NbW in Cmmm, (010) surface, 13.5 Å film by GGA-PBEsol → surface energy 2.92 J/m2
Pb3ZrTiSnO9 in Pm by r2SCAN meta-GGA (remark: doubtful) → hole mass (harmonic mean over directions) 0.803 m_e
Ca₂PbO₄ (calcium plumbate) in Pbam, no. 55 by GGA-PBEsol → calculated band gap 1.54 eV; vs observed: optical gap = 2.94 eV (from a Tauc plot, at an unstated temperature, by diffuse reflectance, on a powder)
ordered ZrS₀.₅Se₀.₇₅Te₀.₇₅ in P3m1, no. 156, neutral Zr vacancy (V_{Zr}) (site 1 of 4), 48-site supercell by DFT-LDA → calculated gap between filled and empty levels 0.000 eV
CInScTa in P6̄m2, no. 187, neutral In vacancy (V_{In}) (next to 6 In and 6 Ta), 32-site supercell by GGA-PBE → mean outward shift of the defect site's first shell of neighbours -0.014 Å, largest shift of a host atom 0.094 Å
ordered Al₀.₇₅In₁.₂₅O₃ in P1, no. 1 by GGA-PBE → calculated band gap 1.70 eV
rock-salt barium sulfide, (1 1 0) surface, 15.7 Å thick film by HSE06 hybrid DFT → calculated band gap 2.56 eV; vs observed: bulk BaS (NaCl structure, Fm-3m): band gap = 3.81 eV (2 K, indirect, X-Gamma)
β-lithium aluminide, (1 1 0) surface, 4.5 Å thick film by r2SCAN meta-GGA → work function 3.66 eV
trigonal lithium niobate, (112̄0) surface, 5.1 Å thick film by AM05 → ionization energy 6.10 eV
FeW₃ in Fm3̄m, no. 225 by SCAN (remark: doubtful: it includes the strain energy of another functional's geometry) → energy of mixing from W and Fe in the Im-3m structure 158.5 meV/atom
zinc-blende AlAs in F-43m, (110) surface, 22.3 Å film by RPBE → calculated smallest direct gap 1.627 eV; vs observed: bulk AlAs (zincblende, F-43m): smallest direct gap = 3.03 eV (300 K, excitonic gap, photoluminescence)
ordered ZrSi₀.₅Ge₁.₅ in Cm, no. 8 by GGA-PBEsol → density 6.813 g/cm³, mean distance to the nearest neighbour 2.636 Å, lattice constant a 7.536 Å, lattice constant b 7.463 Å, lattice constant c 7.662 Å, β of the conventional cell 104.2 °
Al₂NP in P3m1, no. 156, (112̄0) surface, 5.2 Å thick film by DFT-LDA → ionization energy 5.50 eV
Ag₅Cl₂PS₄ in Amm2, no. 38, As on the S site (As_{S}) (4-fold site), 1/12 substitution by GGA-PBEsol (remark: doubtful) → net spin moment of the cell 0.468 μB, largest spin moment on one atom 0.064 μB
Cr₂NP₃W₂ in P3m1, no. 156 by PET-OMat-S (machine-learned potential) → formation energy -0.30 eV/atom
Ba4Ta2O9 in P63/m, Ti substituting for Ta, 1 in 4 by GGA-PBEsol → lattice constant a 6.023 Å, lattice constant c 16.42 Å, mean distance from the doped site to its 3 nearest neighbours 1.836 Å, change in volume per atom -1.005 %